1. magnesium rhodium cobalt antimonide Mg2RhCoSb2 in C2/c, No. 15, iridium replacing rhodium, 1 out of 4: hybrid DFT (HSE06) N(E) within ~0.4 eV of EF 0.273 states/eV per atom, spin polarization around the Fermi energy -1.45 %, net spin magnetisation per cell 5.744 μ_B, largest local magnetic moment (spin contribution) 1.839 μ_B
2. cobalt vanadium oxide CoVO4 in C2/m, No. 12: hybrid DFT (HSE06) computed minimum vertical band gap 3.463 eV
3. gallium aluminum telluride GaAl2Te3 in C2/m, No. 12, sheet, thickness 1 layer: rVV10 electron affinity (EA) 3.59 eV
4. double perovskite Ca2FeOsO6 in P21/c, neutral Os-on-Fe antisite, 40-atom cell: hybrid DFT (HSE06) (remark: doubtful) computed largest spacing between adjacent energy levels near the Fermi level 0.580 eV, computed HOMO-LUMO gap 0.580 eV, net spin magnetisation per cell 10 μ_B, largest local magnetic moment (spin contribution) 4.173 μ_B [experiment: undoped Ca2FeOsO6 (P21/c): band gap = 1.2 eV]
5. lanthanum nickel oxide La2Ni2O5 in P42/m, No. 84: PET-MAD-S 1.6 (machine-learned potential) polycrystalline shear modulus in the Voigt-Reuss-Hill approximation 55.83 GPa, E_Hill 147.1 GPa, elastic stiffness c11 196.7 GPa, elastic stiffness c12 100.1 GPa, elastic stiffness c13 84.34 GPa, elastic stiffness c33 289.5 GPa
6. ThCr2Si2-type Fe2Ge2Tb in I4/mmm, No. 139: DFT (PBEsol) net spin moment 1.37 μB per atom [experiment: saturation moment per atom = 1.7 μB (in a saturating field, along c, 2 K, SQUID magnetisation at 70 kOe)]
7. Ru3Ni in P-6m2, (11-20) surface, 6.7 Å film: HISS computed energy band gap 0.00 eV
8. titanium platinum nickel germanide Ti5Pt4NiGe5 in Cm, No. 8, neutral vacancy on the titanium sublattice (site 3 of 5), cell size N_atoms = 45: DFT (PBEsol) (remark: doubtful) net spin magnetisation per cell 0.339 μ_B, largest local magnetic moment (spin contribution) 0.038 μ_B
9. BaPtZn in P63/mmc, In substituting for Zn, 1 in 12: hybrid DFT (HSE06) N(E) within ~0.4 eV of EF 0.382 states/eV per atom
10. Pd-Au-Sn compound Pd4AuSn in C2/m, No. 12, (1 1 0) facet, 14.2 Å thick: DFT (LDA) (remark: doubtful: it includes the strain energy of another functional's geometry) γ_surf 1.93 J/m^2
11. MnIr2Al3 in P4/mmm, (110) surface, 8.3 Å film: DFT (r2SCAN) average nearest-neighbour interatomic distance 2.549 Å, film thickness (nucleus to nucleus) 6.723 Å, min. internuclear distance 2.482 Å
12. cobalt aluminum germanide Co2AlGe2 in C2/m, No. 12: DFT (r2SCAN) unit-cell parameter a 6.961 Å, lattice parameter b 4.020 Å, cell parameter along the c axis 4.720 Å, mass density 7.294 g/cm³, average nearest-neighbour interatomic distance 2.374 Å, mean nearest-neighbour (NN) distance of germanium for a coordination number of 11 2.628 Å
13. Pt2SSe2Te in Cm, I substituting for S (site 1 of 2), 1 in 6: r2SCAN+D3(BJ) N(E) within ~0.4 eV of EF 0.261 states/eV per atom
14. TlIn4I5 in C2/m, neutral In vacancy (site 2 of 2), 30-atom cell: DFT (PBEsol) average outward breathing displacement of the defect's nearest neighbours 0.056 Å, maximum change in position of a host atom 0.172 Å
15. cesium rubidium aluminum chloride Cs2RbAlCl6 in Fm-3m, No. 225, barium replacing rubidium, 1 out of 4: r2SCAN+D3(BJ) substitutional energy 1.19 eV
16. chromium hafnium vanadium nitride Cr2HfVN4 in R3m, No. 160, (11-20) facet, 6.0 Å thick: DFT (PBEsol) net spin moment 0.27 μB per atom
17. 1T-SSeTi, sheet, thickness 1 layer: DFT (LDA) (remark: doubtful: the k-mesh, or the interpolation on it, may be too coarse) N(E) within ~0.2 eV of EF 0.315 states/eV per atom
18. vanadium nickel silicide VNiSi in Pnma, No. 62, (0 1 0) facet, 7.0 Å thick: DFT (r2SCAN) (remark: doubtful) N(E) within ~0.2 eV of EF 0.608 states/eV per atom, spin polarization around the Fermi energy 27.43 %, largest local magnetic moment (spin contribution) 2.113 μ_B
19. ruthenium oxide RuO2 in P42/mnm, No. 136: TPSS N(E) within ~0.4 eV of EF 0.644 states/eV per atom
20. Cd3Hg2SeTe4 in R3m, No. 160: Stillinger-Weber (force field) compression modulus 44 GPa
21. Mg3Pt2PdGa3 in P31m, neutral Ga-on-Pt antisite, 27-atom cell, from the pure elements: DFT (PBEsol) formation energy 1.49 eV
22. CsHSe in R3m, No. 160, neutral hydrogen self-interstitial, cell size N_atoms = 36: hybrid DFT (HSE06) computed largest spacing between adjacent energy levels near the Fermi level 2.050 eV, computed HOMO-LUMO gap 1.596 eV, net spin magnetisation per cell 1 μ_B
23. CuO4S in P21/m, No. 11, sheet, 2-layer: r2SCAN+D4 (remark: not the ground state; doubtful) me* 3.79 m₀
24. lanthanum platinum silicide LaPt2Si2 in Fmmm, No. 69: DFT (PBEsol) unit-cell parameter a 6.004 Å, lattice parameter b 6.005 Å, cell parameter along the c axis 9.937 Å, mass density 10.85 g/cm³, average nearest-neighbour interatomic distance 2.610 Å, mean nearest-neighbour (NN) distance of lanthanum for a coordination number of 16 3.254 Å